DFT results

formula; space group; system; method; remark; result; expt.
BTe; Fmm2; +3.38% [010]/[100] shear strain; DFT-LDA; doubtful; directional harmonic mean hole mass ⟨1/mh*⟩⁻¹ 0.287 m_0; -
UFeAs2; P4/nmm; +2% uniaxial strain along [100]; MS-B86bl; -; magnetic moment per atom 0.17 μ_B/atom; -
TaTiNi2; P4/mmm; -; DFT-LDA; -; mean atomic volume 13.2 A^3/atom; -
SiF4; C2/c; ε_biax = -1% in the (001) plane; DD-r2SCANH; -; theoretical smallest direct gap 15.47 eV; -
TaTl2SBr5; I4mm; -; r²SCAN; -; me* 1.10 m_0; -
KAgHgS2; C2/m; +3% biaxial strain in the (010) plane, other dimensions held; GGA-PBEsol; doubtful; directional harmonic mean hole mass ⟨1/mh*⟩⁻¹ 0.218 m_0; -
W2CoCuAl4; R-3m; -; EAM (force field); without LO-TO splitting; highest Γ-point phonon frequency 252 cm^-1; -
Mg2GeO4; I4/mmm; at 16 GPa; vdW-DF-cx; -; theoretical smallest direct gap 3.735 eV; Mg2GeO4 (spinel, Fd-3m): optical gap 5.1 eV (film, spectroscopic ellipsometry)
D03-ordered AlFe3; -; ε_biax = +1% in the (111) plane; DFT-LDA; -; mean atomic volume 10.9 A^3/atom; -
GeTiO3; P4mm; P = 8 GPa; OFR2; -; mean atomic volume 11.3 A^3/atom; -
C7H4F2Se; P21/m; at 0.5 GPa; DFT-LDA; -; me* 1.48 m_0; -
CsUAuS3; Cmcm; -; GGA-PBEsol; -; "ρ_calc 7.066 g/cc; mean nearest-neighbour distance 2.655 Å; a-axis lattice constant 4.014 Å; unit-cell parameter b 15.27 Å; c 10.18 Å; d_avg (S site to first-shell neighbours) 2.614 Å"; -
AlN; Fm-3m; -; DFT-LDA; -; directional harmonic mean hole mass ⟨1/mh*⟩⁻¹ 0.610 m_0; -
CeNI; -; ultrathin sheet; PBEsol+U; -; ionization potential 6.00 eV; -
CdGeGa2O5; P3m1; -; DFT-LDA; doubtful: it includes the strain energy of another functional's geometry; formation energy per atom -1.53 eV atom⁻¹; -
Ge3Sn2SeTe4; Imm2; ε_biax = +1% in the (001) plane; GGA-PBEsol; -; mean atomic volume 27.6 A^3/atom; -
VCo3; P63/mmc; -2% biaxial strain in the (10-10) plane; GGA-PBEsol; -; mean atomic volume 10.1 A^3/atom; unstrained VCo3 (P6/mmm): volume 11.21 Å³/atom (diffraction)
In4Se3; Pnnm; +1.8% [010]/[001] shear strain; HSE; -; "theoretical smallest direct gap 0.742 eV; elastic strain energy 0.623 meV/atom; shear component of the stress tensor 0.383 GPa"; unstrained In4Se3 (Pnnm): band gap 0.65 eV
Al10RhCuNi8; I4/mmm; -; BEEF-vdW; -; average DOS within approximately ±0.4 eV of the Fermi level 0.419 states/eV per atom; -
MgPb2S2Se; I4mm; -; M06-2X; -; theoretical band gap Eg 3.68 eV; -
PbLa3N2; I4/mmm; -; r²SCAN; -; average DOS within approximately ±0.2 eV of the Fermi level 0.502 states/eV per atom; -
PbAg2Se3; Cmc2_1; -; MACE-MPA-0 (machine-learned potential); -; mean atomic volume 29.6 A^3/atom; -
AlMgBr6; Fm-3m; -; AM05; -; formation energy per atom -1.08 eV atom⁻¹; -
Mn2SnSe4; I-42m; -; PET-OMat-S (machine-learned potential); doubtful: it relaxed to a cell whose proportions differ from the given one's by over 8%; formation energy per atom -0.39 eV atom⁻¹; -